Mn2GaAlSn2 [P4mm], spins ferromagnetic by LAK => calculated bandgap 0.00 eV
Mg4Zn3O7 (magnesium zinc oxide) [R-3m], ordering with R-3m symmetry, 43% of pairs unlike by vdW-DF2 => calculated bandgap 2.85 eV
CdZnSe2 (cadmium zinc selenide) [P3m1], keeping the CdZnS2 lattice by HSE06@PBE => calculated bandgap 1.91 eV [observed: unstrained CdZnSe2 (alloy, F-43m): band gap 2.1 eV (experimental value quoted from Adachi's 2009 compilation)]
BST 50/50 [P4/mmm] by HSEsol => calculated bandgap 3.22 eV [observed: Ba0.5Sr0.5TiO3 (alloy, Pm-3m): optical gap 3.2 eV (film, spin-coated at 8000 rpm on Si(100), annealed 850 C, reflectance Tauc plot)]